r2SCAN+rVV10 gives Zn2HgS3 (space group P1) a volume of 19.3 Å3/atom. rVV10 predicts that C9H3Cl2NO2S (space group C2/c) (under 4.5 GPa) has a volume of 10.8 Å3/atom. Experimentally, C9H3Cl2NO2S (C2/c) at ambient pressure has a volume of 13.11 Å³/atom (120 K, diffraction). rVV10 gives SnTe3 (space group P4/nmm) (initially P4/nmm) a volume of 33.7 Å3/atom. PBEsol predicts that pre-perovskite PbTiO3 has a volume of 14.5 Å3/atom. As measured, PbTiO3 (I4/m) has a volume of 14.65 Å³/atom (293 K, diffraction). SevenNet-0+D3(BJ) (machine-learned potential) gives ordered Sn0.5Ge0.5O2 (space group Cmmm) a volume of 11.0 Å3/atom. vdW-DF-C09 predicts that LiNbIrGa (space group F-43m) has a volume of 14.3 Å3/atom. PBEsol gives FePd2Ag (space group P4/mmm) a volume of 14.4 Å3/atom. PBEsol gives TaV7 (space group I4/mmm) (under 4 GPa) a volume of 13.3 Å3/atom. rev-vdW-DF2 predicts that ScBN2 (space group Pmma) has a volume of 10.0 Å3/atom. mBEEF gives Tl2PbBr4 (space group C2/m) (-2.4% axial strain in the [100] direction) a volume of 38.0 Å3/atom. r2SCAN-L predicts that Cu7Pb (space group Fm-3m) has a volume of 13.6 Å3/atom. SCAN+rVV10 gives Sr2UCdO6 (space group Fm-3m) a volume of 15.4 Å3/atom. WC gives SrTiH4 (space group R-3m) (under 2 GPa) a volume of 10.1 Å3/atom. r2SCAN predicts that body-centered cubic Ta (ε_biax = +0.5% in the (111) plane) has a volume of 18.1 Å3/atom. In the lab, unstrained Ta (Im-3m) shows a volume of 18.01 Å³/atom (diffraction). r2SCAN predicts that Mg3Hg4Se2Te5 (space group R3m) (under 2 GPa) has a volume of 31.2 Å3/atom. PBEsol gives SrPtSn2Ge (space group I4mm) a volume of 23.7 Å3/atom. MACE-MPA-0+D3(BJ) (machine-learned potential) gives C2F6Zn (space group P21/c) (at 2 GPa) (remark: doubtful: it relaxed to a cell whose proportions differ from the given one's by over 8%) a volume of 12.8 Å3/atom. PBEsol+D3(BJ) predicts that Ca2SnO4 (space group Pbam) has a volume of 12.8 Å3/atom. Experimentally, it has a volume of 13.02 Å³/atom (diffraction). r2SCAN predicts that cubic perovskite TlMnCl3 (space group Pm-3m) has a volume of 25.0 Å3/atom. PBEsol predicts that Sc6NiZn5 (space group Immm) has a volume of 17.5 Å3/atom. PET-MAD-S 1.6+D3(BJ) (machine-learned potential) predicts that Mg3Al2SiO8 (space group Cm) (+0.5% biaxial strain in the (010) plane) has a volume of 9.9 Å3/atom. TPSS gives BaPtO3 (space group P63/mmc) a volume of 15.5 Å3/atom. r2SCAN gives Ba2Os2O7 (space group Fd-3m) a volume of 14.0 Å3/atom. r2SCAN gives double perovskite NaLa2TaO6 a volume of 13.9 Å3/atom. r2SCAN gives La2CoPtC (space group P4/mmm) a volume of 20.2 Å3/atom. SevenNet-l3i5 (machine-learned potential) predicts that CaSnC2O6 (space group R-3) (+1.5% biaxial strain in the (0001) plane) has a volume of 13.8 Å3/atom. r2SCAN gives Al4Ta3NbO16 (space group C2) a volume of 10.1 Å3/atom. PBEsol gives HgCdSeTe (space group P3m1) (+1.2% axial strain in the [1-100] direction) a volume of 31.6 Å3/atom. rVV10 gives C24H18N6 (space group P-1) a volume of 9.7 Å3/atom. In experiments on it, the volume is 10.20 Å³/atom (298 K, diffraction). SevenNet-0 (machine-learned potential) gives HfNF (space group R-3m) a volume of 11.6 Å3/atom. PBEsol gives FeSi5 (space group I4/mcm) (-3% biaxial strain in the (001) plane) a volume of 12.4 Å3/atom. PET-MAD-S 1.6+D3(BJ) (machine-learned potential) predicts that AgInTeS (space group I212121) (-1% axial strain in the [100] direction) has a volume of 28.2 Å3/atom.